Calculated properties

MgCr2O4 [Cmcm] / vdW-DF-cx / atomic volume: 9.2 Å3/atom; vs lab value: MgCr2O4 (Fd-3m): volume = 10.32 Å³/atom (293 K, diffraction)
CsCl-type HoRh / r2SCAN+D3 / atomic volume: 19.0 Å3/atom; vs lab value: volume = 19.44 Å³/atom (diffraction)
Pd3Pb [Pm-3m] / HSE06+D3 / atomic volume: 15.9 Å3/atom; vs lab value: volume = 16.16 Å³/atom (diffraction)
NbN [Fm-3m] / MS2 / atomic volume: 10.6 Å3/atom; vs lab value: volume = 10.52 Å³/atom (diffraction)
AgTe [Pnma] / r2SCAN+rVV10 / atomic volume: 25.9 Å3/atom; vs lab value: volume = 25.74 Å³/atom (diffraction)
CsCl-type ScAl / RPBE / atomic volume: 19.8 Å3/atom
layered perovskite Nd2Ti2O7 / revPBE+D3 / atomic volume: 12.4 Å3/atom; vs lab value: volume = 12.25 Å³/atom (diffraction)
Hf5Sn3 [P63/mcm] / optB86b-vdW / atomic volume: 21.6 Å3/atom; vs lab value: volume = 22.19 Å³/atom (diffraction)
CeB4 [P4/mbm] / MS2 / atomic volume: 10.4 Å3/atom; vs lab value: volume = 10.62 Å³/atom (diffraction)
Cs2AgVS4 [Fddd] / HSEsol / atomic volume: 30.3 Å3/atom; vs lab value: volume = 30.87 Å³/atom (diffraction)
Nb2SnC MAX phase / BEEF-vdW / atomic volume: 16.1 Å3/atom
α-Ti3SiC2 / vdW-DF2 / atomic volume: 12.7 Å3/atom; vs lab value: volume = 12.06 Å³/atom (diffraction)